Simulation summary

Within MEAM (force field), Ni₃Ti (R-3m) is found to have a θD from elastic constants of 453.4 K.
GaNiMn (P6₃/mmc) was studied in DFT-LDA, where its density of states within about 0.2 eV of the Fermi energy equals 0.649 states/eV per atom, its degree of spin polarisation around EF equals -17.85 %, its highest spin moment of any atom equals 2.544 μ_B, its magneto-crystalline anisotropy energy per atom (positive values indicate an easy axis) equals -0.024 meV/atom, its K_MCA (> 0 for an easy axis) equals -0.328 MJ/m³ and its M_orb for the most magnetic atomic species equals 0.004 μ_B.
Within GGA-PBEsol, Fe₆ZrGe₄Si₂ (P6/mmm) (remark: doubtful) is found to have a density of states within about 0.4 eV of the Fermi energy of 0.906 states/eV per atom and a highest spin moment of any atom of 1.418 μ_B.
Within MACE-MPA-0 (machine-learned potential), PbCu₂GeS₂Se₂ (C2) is found to have a lowest optical phonon frequency at Γ (imaginary shown as negative) of 33.32 cm-1.
Experimentally, ZnSe (F-43m) has a volume of 22.76 Å³/atom (diffraction). zinc selenide (R-3m) was studied in rev-vdW-DF2, where its atomic volume equals 25 Å³/atom.
Within TM, WNb₃ZrN₅ (Imm2) (remark: doubtful: it includes the strain energy of another functional's geometry) is found to have an E_f of -1.0 eV per atom.
Within GGA-PBEsol, NiPt₅Ge₃ (Amm2) (at 6 GPa) is found to have an atomic volume of 14 Å³/atom.
CaLa3Pt2Si2 (P-1) was studied in rev-vdW-DF2 (remark: doubtful: it includes the strain energy of another functional's geometry), where its energy relative to the Pm ordering equals -0.360 meV/atom.